Crystal, Symmetry, Functional, Remark, E_form [eV/atom], measured
AgCu3O2, R-3m, vdW-DF-cx, -, -0.35, -
MoNbS₂Se₂, P3m1, DFT (LDA), -, -0.99, -
Bi₄SSeTe₄, C2/m, revPBE+D3(BJ), doubtful: it includes the strain energy of another functional's geometry, -0.33, -
In₆P₅As, P3m1, PW91, doubtful: it includes the strain energy of another functional's geometry, -0.25, -
GeSi₄C, Imm2, DFT-PBE, -, 0.30, -
InTlK₂, F4̄3m, PBE+D3(BJ), -, -0.12, -
ordered Cu₃P₀.₅As₀.₅, P4/mmm, DFT-PBE, -, 0.02, -
orthorhombic barium orthosilicate, Pnma, DFT-PBE, doubtful: it includes the strain energy of another functional's geometry, -2.95, "formation enthalpy = -2297 kJ/mol, or -3.401 eV/atom (298 K, calorimetry)"
Ni₂Fe₅, C2/m, DFT-PBE, doubtful: it includes the strain energy of another functional's geometry, 0.07, -
NiTaSi₂, I4/mmm, DFT-PBEsol, -, -0.26, -
MnCdLa₂O₆, R3̄, PBE+U, -, -2.80, -
Bi₂Sb₂S₃Te₃, Cm, PET-OMat-S+D3(BJ) (machine-learned potential), -, -0.27, -
Mo₂Ta₃, Fmmm, AM05, doubtful: it includes the strain energy of another functional's geometry, -0.06, -
AlTa₈HfC₆, P6̄m2, MACE-MPA-0 (machine-learned potential), -, -0.58, -
WCd₂GeO₆, R3, DFT (LDA), -, -1.93, -
tungsten disulphide, P3̄m1, PBE+D3(BJ), -, -0.66, WS2 (P63/mmc): formation enthalpy = -62 kcal/mol (298 K)